Computed values

At the PET-OMat-S (machine-learned potential) level, ordered W₀.₅Mo₀.₅O₃ in No. 65 (remark: without LO-TO splitting) shows a highest Γ-point phonon frequency of 965 cm⁻¹. At the HSE06+D3(BJ)-ATM level, Mo2SSe2Te in P3m1 shows a theoretical smallest direct gap of 1.219 eV. According to PET-OMat-S (machine-learned potential), Zr₄LiAlC₂ in No. 187 (remark: without LO-TO splitting) has a highest Γ-point phonon frequency of 557 cm⁻¹. At the HSE06@PBE level, rock-salt aluminum nitride (10 GPa) shows a theoretical band-gap energy of 6.30 eV. In the lab, AlN (2H, P63mc) at ambient pressure shows a band gap of 6.2 eV (300 K). At the PET-OMat-S (machine-learned potential) level, Ti₂CN in No. 156 (-1.2% strain applied along the [0001] axis) shows an atomic volume of 9.8 A^3/atom. According to SevenNet-0 (machine-learned potential), ScN (scandium mononitride) in No. 225 (with the lattice vectors of TiN) has a bulk modulus B of 445 GPa. As measured, ScN (Fm-3m) has a bulk modulus of 221 GPa (powder, synchrotron XRD in a diamond anvil cell to 53.9 GPa). At the GGA-PBEsol level, GeGaSbSe₄ in No. 119 shows a theoretical density of 5.909 g/cm3, an average nearest-neighbor distance of 2.682 Å, an a-axis lattice constant of 5.530 Å, a unit-cell edge length c of 10.66 Å and a ⟨d⟩ from the Ga site to its 6 NNs of 2.706 Å. At the r²SCAN level, CsLi₂Cl₃ in No. 63 shows an enthalpy of formation of -2.14 eV/atom. According to DFT-LDA, ordered WS₁.₂Se₀.₈ in No. 8 (biaxial ε_∥ = -2.4%, (001) plane) (remark: doubtful) has a CBM effective mass of 0.53 m0. At the r²SCAN level, HfSiO₄ (hafnium orthosilicate) in No. 216 (remark: doubtful) shows a theoretical band-gap energy of 5.37 eV. Measurements on HfSiO4 (amorphous) find a band gap of 6.0 eV. According to GGA-PBEsol, La₂Ni₂In in No. 127 (applied [100]–[001] shear of +2.25%) has an average nearest-neighbor distance of 2.774 Å, a min. Ni–1NN distance of 2.574 Å and a maximum distance from Ni to its first-shell neighbors of 2.998 Å. According to r²SCAN, PtIrGeSi in Pm (remark: doubtful: it includes the strain energy of another functional's geometry) has an enthalpy of formation of -0.61 eV/atom. According to r2SCAN+rVV10, Nb2CP in Pmc21 (at 4.5 GPa) has an electronic density of states near the Fermi level (within about 0.2 eV) of 0.510 states/eV per atom. According to GGA-PBEsol, RbLaNiO₃ in No. 44 (2 GPa) has an a-axis lattice constant of 3.739 Å, a cell parameter along the b axis of 3.804 Å, a unit-cell edge length c of 12.16 Å, a theoretical density of 6.359 g/cm3 and an average nearest-neighbor distance of 2.070 Å. According to PW91, In₂CO in No. 166 (-2.4% strain applied along the [0001] axis) has an electronic density of states near the Fermi level (within about 0.2 eV) of 0.188 states/eV per atom and an average band velocity magnitude at E_F of 4.732 10⁵ m/s. According to revPBE, BaTiO₂S in No. 6 has a theoretical band-gap energy of 1.73 eV. At the PBE+D3(BJ) level, MgSiO₃ (magnesium metasilicate) in No. 155 shows a theoretical smallest direct gap of 5.117 eV. Measurements on MgSiO3 (enstatite, Pbca) find a band gap of 8.8 eV (300 K, normal-incidence specular reflectance). At the GGA-PBEsol level, SrAg2Si2 in I4/mmm (+1% biaxial strain in the (001) plane) shows an ε_zz (z normal to the (001) plane) of -0.893 %. At the GGA-PBE level, V₂Mn₂Fe₁₁Ge₅ in No. 166 shows an a-axis lattice constant of 4.036 Å and a unit-cell edge length c of 49.40 Å. According to r²SCAN, WNi in No. 123 (biaxial ε_∥ = +0.8%, (001) plane) has an a-axis lattice constant of 2.675 Å, a unit-cell edge length c of 3.696 Å, a theoretical density of 15.23 g/cm3, an average nearest-neighbor distance of 2.645 Å, a min. Ni–1NN distance of 2.645 Å and a maximum distance from Ni to its first-shell neighbors of 2.675 Å. According to GGA-PBEsol, CdI2 in R-3m has a theoretical smallest direct gap of 2.026 eV. As measured, CdI2 (P63mc) has a smallest direct gap of 3.8 eV (at an unstated temperature, by optical reflectivity, on a single crystal). At the GGA-PBEsol level, MnFeNi2 in I-4m2 (-1.5% uniaxial strain along [100]) (remark: not the ground state; doubtful: the cells may be in different spin or electronic states, so their differences needn't come from the stated change) shows a unit-cell edge length c of 7.371 Å, a theoretical density of 8.496 g/cm3, an average nearest-neighbor distance of 2.460 Å, a min. Mn–1NN distance of 2.460 Å, a maximum distance from Mn to its first-shell neighbors of 2.556 Å and a mean transverse strain ε_trans of 5.068 %. According to vdW-DF-cx, ordered In₀.₅Ga₀.₅Se in No. 187 has a theoretical band-gap energy of 0.41 eV. At the mBJ level, grattarolaite (Fe₃PO₇) (remark: not the ground state) shows a magnetization M of 1.36 Bohr magnetons per atom.